| Compound | Symmetry | System | Method | Remark | Result | expt. |
|---|---|---|---|---|---|---|
| Sr<sub>4</sub>Zn<sub>3</sub>F<sub>14</sub> | P-62m | - | DFT (r2SCAN) | - | formation energy from the elements -3.5 eV atom⁻¹ | - |
| CrSbF<sub>8</sub> | C2/m | - | r2SCAN+U | the magnetic order is undecided | magnetization M 0.3 μB/atom | - |
| CuI2Cl4 | Iba2 | - | r2SCAN+rVV10 | - | magnetization M 0.1 μB/atom | - |
| Ag<sub>2</sub>HgSnSe<sub>4</sub> | I222 | - | r2SCAN+rVV10 | - | magnetization M 0.0 μB/atom | - |
| Hf<sub>2</sub>GeO<sub>6</sub> | C2/c | - | DFT (r2SCAN) | - | mean atomic volume 11 A^3/atom | - |
| ordered CsHgI<sub>2.5</sub>Br<sub>0.5</sub> | P1 | - | DFT (r2SCAN) | - | formation energy from the elements -1.0 eV atom⁻¹ | - |
| Si<sub>3</sub>P<sub>4</sub> | I-42m | spin-paired calculation | DFT (r2SCAN) | - | calculated VBM–CBM gap 0.7 eV | - |
| CsK<sub>2</sub>Cd<sub>3</sub>Sb<sub>3</sub> | P6<sub>3</sub>/mcm | - | r2SCAN+rVV10 | - | magnetization M 0.0 μB/atom | - |
| BaTiS3 | Cm | - | DFT (r2SCAN) | - | formation energy from the elements -1.9 eV atom⁻¹ | - |
| ThIr<sub>2</sub>BeSi | P4/nmm | - | DFT (r2SCAN) | - | ρ 13.20 g/cm3; cohesive energy E<sub>c</sub> 6.68 eV atom⁻¹; DOS at E<sub>F</sub> 0.69 per eV per atom | - |
| Y3Cu3Sb4 | I-43d | - | evGW0 from PBE | - | minimum vertical QP gap in eigenvalue-only self-consistent GW with fixed W (evGW0) 0.73 eV | - |
| LuRuO<sub>4</sub> | Pca2<sub>1</sub> | - | DFT (r2SCAN) | - | formation energy from the elements -2.2 eV atom⁻¹ | - |
| HfW<sub>2</sub>O<sub>8</sub> | P-3m1 | - | r2SCANh | - | mean atomic volume 17 A^3/atom | - |
| ReF<sub>4</sub> | Fdd2 | - | r2SCAN+rVV10 | - | mean atomic volume 13 A^3/atom | - |
| Sr<sub>2</sub>Sb<sub>2</sub>O<sub>2</sub>S<sub>3</sub> | P-1 | - | DFT (r2SCAN) | - | calculated VBM–CBM gap 1.7 eV | Sr2Sb2O2S3 (P21/c): band gap = 2.44 eV (powder, diffuse reflectance) |
| Ac<sub>2</sub>O<sub>2</sub>Se | P2<sub>1</sub>/m | - | DFT (PBE) | - | ρ 7.61 g/cm3; E<sub>compound</sub> − E<sub>competing</sub> phases -109 meV atom⁻¹; cohesive energy E<sub>c</sub> 6.28 eV atom⁻¹ | - |